DFT results

Crystal  Symmetry  Case  measured  Method  Remark  Result
ilmenite-type MgGeO3  R-3  -0.5% uniaxial strain along [1-100]  unstrained MgGeO3 (Pbca): optical gap = 5.68 eV (polycrystal, 295 K, diffuse reflectance)  DFT-HSE06  -  calculated smallest direct gap 6.186 eV; energy relative to the unstrained cell 0.273 meV/atom; uniaxial stress, positive in tension -1.579 GPa
Ga6AlAsSb6  Imm2  -  -  DFT (LDA)  doubtful: the gap is so narrow that the bands may be crossed or inverted  calculated smallest direct gap 0.020 eV
Hf2TiSe6  C2/m  -0.5% uniaxial strain along [010]  -  HSE06+D3  -  calculated smallest direct gap 0.722 eV; energy relative to the unstrained cell 0.257 meV/atom; uniaxial stress, positive in tension -0.611 GPa
ordered Hf₀.₈Zr₀.₂S₂  C2/m  strained +1.5% in shear between [010] and [001]  -  evGW0@r2SCAN  -  calculated smallest direct gap 2.065 eV
Pt₂HfS₂Se₄  P3m1  -1.6% (0001) biaxial strain  -  HSE06+D3  -  calculated smallest direct gap 1.717 eV; energy relative to the unstrained cell 6.495 meV/atom; mean in-plane stress, positive in tension -2.921 GPa
NbK₂FrO₄  I4̄2m  strained +4.5% in shear between [110] and [001]  -  B3PW91  -  calculated smallest direct gap 5.500 eV
YOH  F4̄3m  at the lattice parameters of LaOH  -  LDA (VWN)  -  calculated smallest direct gap 3.599 eV
GeI3  R-3  -  -  HSE06+D3  -  calculated smallest direct gap 3.005 eV
C4H5N3O2  P1  at 8 GPa  -  HSE06+D3  -  calculated smallest direct gap 2.890 eV; hole mass (harmonic mean over directions) 1.326 m_e
ordered In₀.₅Sc₀.₅N  P3̄m1  -  -  r2SCANh  -  calculated smallest direct gap 2.040 eV
ordered Al₀.₈Ga₀.₂P  I4̄  -  -  mBJ  -  calculated smallest direct gap 2.857 eV
SnBiSe3  R-3  -1.6% biaxial strain in the (0001) plane  -  PBEsol+D3  -  calculated smallest direct gap 0.150 eV
In₄PAsSb₂  I4̄2m  -  -  r2SCANh  -  calculated smallest direct gap 0.460 eV
ZrSeTe  P1  -  -  HSE06+D3(BJ)  doubtful  calculated smallest direct gap 0.208 eV
Ag2ScTlS4  I-4  -  -  DFT-r2SCAN  -  calculated smallest direct gap 1.234 eV
In₄ZnP₄Se  R3m  +0.8% (0001) biaxial strain  -  DFT-r2SCAN  -  calculated smallest direct gap 0.956 eV
Au₂SrBaS₂Cl₂  P4mm  -  -  DFT-HSE06  -  calculated smallest direct gap 1.748 eV
C₁₂H₄Br₄O₂  P2₁/c  under 2 GPa pressure  -  r2SCAN+D3(BJ)  -  calculated smallest direct gap 1.089 eV
Be₅Hg₃S₇Se  P3m1  +2.4% (101̄0) biaxial strain  -  DFT (LDA)  doubtful: the gap is so narrow that the bands may be crossed or inverted  calculated smallest direct gap 0.110 eV
Sn₂Pb₂SeTe₃  C2/m  -  -  DFT-HSE06  -  calculated smallest direct gap 0.566 eV
NaCdInCl6  P312  -  -  DD-r2SCANH  -  calculated smallest direct gap 6.585 eV
In4GaP3As2  Imm2  +1% biaxial strain in the (001) plane  -  DFT-HSE06  -  calculated smallest direct gap 1.022 eV; energy relative to the unstrained cell 1.888 meV/atom; mean in-plane stress, positive in tension 1.595 GPa
C₄HN₅  P2₁/c  under 6 GPa pressure  -  HSE06+D3(BJ)  -  calculated smallest direct gap 4.805 eV
Cd₂SrF₆  C2/m  -  -  GLLB-SC  -  calculated smallest direct gap 7.557 eV